Formula & Symmetry & System & Functional & Remark & Result & expt. \\
\hline
rhombohedral ordered Cd$_{0.5}$Hg$_{0.5}$Se$_{0.5}$Te$_{0.5}$ & R3m & $\mathrm{In_{Hg}}$, sublattice concentration 1/7 & PBE & - & a 4.573 angstrom; c 22.34 angstrom; doped-site bond distance d$_{avg}$, averaged over the 4 nearest neighbours 2.794 angstrom; change in average atomic volume 1.150 % & - \\
orthorhombic ordered Si$_{0.5}$Ge$_{0.5}$ & Imm2 & $\mathrm{Sb_{Ge}}$, sublattice concentration 1/16 & optB86b-vdW & doubtful: it includes the strain energy of another functional's geometry & ΔE$_{sub}$ 0.89 eV & - \\
SrAl2B2O7 & R32 & neutral O vacancy (2-fold site), 36-atom cell & HSE06@PBE & - & computed max. energy gap near E$_F$ 4.754 eV; computed occupied-unoccupied gap 4.754 eV & - \\
monoclinic Ta₂MoCN₂ & Pm & - & LDA & - & computed energy gap 0.00 eV & - \\
pyrophanite (MnO$_3$Ti) & R$\bar{3}$ & $\mathrm{V_{Mn}}^{×}$, 40-atom supercell, referenced to the pure elements & PBE & - & defect formation enthalpy ΔH$_f$ 1.97 eV & - \\
BaAgNiP2 & I-4m2 & - & LDA & without LO-TO splitting & highest optical phonon frequency at Γ 345 cm^-1 & - \\
tetragonal ordered Zr$_{0.75}$Ti$_{0.25}$O$_2$ & I$\bar{4}$2m & $\mathrm{Li_{i}}^{×}$, 24-atom supercell & PBE & - & maximum site-projected spin moment 0.439 μ_B & - \\
K3TaNb2O9 & Amm2 & - & r2SCAN & doubtful & hole effective mass (harmonic mean over directions) 1.507 mₑ & - \\
monoclinic CoNi$_5$Pd$_2$Si$_8$ & Pm & - & LAK & - & near-Fermi-level density of states (DOS, window half-width ≈ 0.4 eV) 0.266 states/eV per atom & - \\
ordered GeSe$_{0.5}$S$_{0.5}$ & - & two-dimensional crystal & LDA & - & E$_f$ -0.19 eV atom⁻¹ & - \\
hexagonal La$_2$O$_3$ & P6/mmm & $\mathrm{V_{O}}^{×}$, 30-atom supercell & WC & doubtful: the moment doesn't fit the electron count, so bands are partly filled on this k-mesh & total spin magnetic moment of the cell 0.973 μ_B; maximum site-projected spin moment 0.195 μ_B & - \\
wurtzite BP & P63mc & (11-20) surface, 4.8 Å film & HSE06@PBE & - & computed energy gap 0.97 eV & bulk BP (F-43m): band gap = 2.0 eV (300 K) \\
trigonal GaIn$_2$Sb$_3$ & P3m1 & - & PBEsol & - & lowest optical phonon frequency at Γ (imaginary shown as negative) 30.48 cm^-1 & - \\
zincblende GaN & - & - & r2SCAN & - & static dielectric constant ε$_0$ 9.9 & static permittivity = 9.4 (zincblende, 300 K) \\
(11$\bar{2}$0)-oriented trigonal BInP$_2$ surface & P3m1 & d$_{slab}$ = 7.2 Å & MACE-MPA-0 (machine-learned potential) & - & surface energy σ 0.01 J m-2 & - \\
SrInAl2As & P3m1 & - & optB86b-vdW & - & near-Fermi-level density of states (DOS, window half-width ≈ 0.4 eV) 0.375 states/eV per atom & - \\